{"compound": "rutile germanium oxide", "space_group": "P4₂/mnm", "system": "Bi dopant on a Ge site (BiGe), 1/8 substitution", "method": "r²SCAN+rVV10", "remark": "doubtful: it includes the strain energy of another functional's geometry", "substitution energy E_sub [eV]": 4.64}
{"compound": "In4GaAlN6", "space_group": "P3m1", "system": "neutral In vacancy (site 3 of 4), 36-atom cell", "method": "DFT (PBEsol)", "remark": "doubtful: the moment doesn't fit the electron count, so bands are partly filled on this k-mesh", "total spin magnetic moment of the cell [Bohr magnetons]": 2.85, "largest local spin magnetic moment μ_spin [Bohr magnetons]": 0.527}
{"compound": "ordered PbSe₀.₅Te₀.₅(112̄0) slab", "space_group": "R3̄m", "system": "8.9 Å thin film", "method": "DFT (PBE)", "computed band gap [eV]": 0.94, "experiment": "bulk PbSe0.5Te0.5 (alloy, Fm-3m): band gap = 0.3 eV (300 K, optical gap)"}
{"compound": "In₄GaAlP₆", "space_group": "Cm", "method": "LAK", "atomic volume [Å3/atom]": 24.6}